Calculated properties

Measurements on unstrained C6H16CoN10O8 (P-1) find a volume of 8.76 Å³/atom (193 K, diffraction). HSE06+D3 predicts that triclinic C6H16CoN10O8 [P-1] (+2.4% biaxial strain in the (001) plane) has a volume of 9 Å³/atom. In experiments on Pt5Ga3 (Cmmm), the volume is 14.74 Å³/atom (diffraction). HSE gives orthorhombic Pt5Ga3 [Pbam] a volume of 15 Å³/atom. rev-vdW-DF2 gives trigonal Ti3TaSe8 [P-3m1] a volume of 22 Å³/atom. Measurements on NbIr (P4/mmm) find a volume of 15.66 Å³/atom (diffraction). r²SCAN gives monoclinic NbIr [P2/m] a volume of 16 Å³/atom. AM05 predicts that AuCu3-type YSn3 [Pm-3m] has a volume of 25 Å³/atom. GGA-PBEsol predicts that monoclinic Sb4AlN3As2 [Cm] has a volume of 20 Å³/atom. In experiments on Sb2O3 (Fd-3m), the volume is 17.17 Å³/atom (diffraction). PET-MAD-S 1.6+D3(BJ) (machine-learned potential) gives monoclinic antimony trioxide [P21/m] a volume of 18 Å³/atom. GGA-PBEsol gives PtCuPTe2 [Cmc21] (+2% biaxial strain in the (100) plane) a volume of 22 Å³/atom.